| Compound | Symmetry | Case | experiment | Functional | Result |
|---|---|---|---|---|---|
| In3Lu5 | P6_3/mcm, hexagonal | - | - | r²SCAN0 | volume 27.1 Å³ per atom |
| magnesium silicide (Mg2Si) | Fm-3m, cubic | - | shear modulus = 47.6 GPa (Voigt average from measured stiffnesses), Young's modulus = 117 GPa, Poisson's ratio = 0.18, C11 = 121 GPa (single crystal, 298 K, adiabatic), C12 = 22 GPa | revTPSS | isotropic shear modulus 46.7 GPa; isotropic Young's modulus 110 GPa; isotropic Poisson's ratio 0.175; elastic constant C11 119 GPa; elastic constant C12 24.9 GPa; elastic constant C13 24.9 GPa |
| AuIn2 | Fm-3m | - | formation enthalpy = -18 kcal/mol, or -0.26 eV/atom (298.15 K) | PBE+D3 | energy of formation -0.20 eV per atom |
| geikielite (magnesium titanate) | - | - | bulk modulus = 161 GPa (single crystal, high-pressure single-crystal X-ray diffraction) | optB88-vdW | bulk modulus 169 GPa |
| tetragonal zircon bismuth vanadate | - | - | - | r²SCAN | energy of formation -2.12 eV per atom |
| bismuthinite (bismuth sulfide) | Pnma, orthorhombic | on the r2SCAN+rVV10 structure | electronic permittivity = 10.9 (orthorhombic) | r²SCAN | electronic permittivity 11.9 |
| hexagonal perovskite Nb4Ba5O15 | - | - | - | GGA-PBE | energy of formation -2.93 eV per atom |
| TbRbSe2 | R-3m, rhombohedral | - | volume = 30.37 Å³/atom (153 K, diffraction) | RPBE | volume 32.9 Å³ per atom |
| monoclinic magnesium tungstate | - | - | - | r²SCAN+D3 | elastic constant C33 304 GPa; elastic constant C44 80.0 GPa; elastic constant C66 48.1 GPa |
| hexagonal zinc sulfide | - | - | C33 = 140 GPa (single crystal, ultrasonic), C44 = 28.6 GPa, C66 = 32.4 GPa | rev-vdW-DF2 | elastic constant C33 141 GPa; elastic constant C44 27.0 GPa; elastic constant C66 31.5 GPa |
| barium nickel tungstate (Ba2NiWO6) | Fm-3m, cubic | - | volume = 13.12 Å³/atom (diffraction) | AM05 | volume 12.9 Å³ per atom |
| cubic cobalt(II) oxide | Fm-3m, cubic | - | ordered moment = 3.8 μB (for Co, bulk) | HSE06 | spin moment of Co 2.61 μB |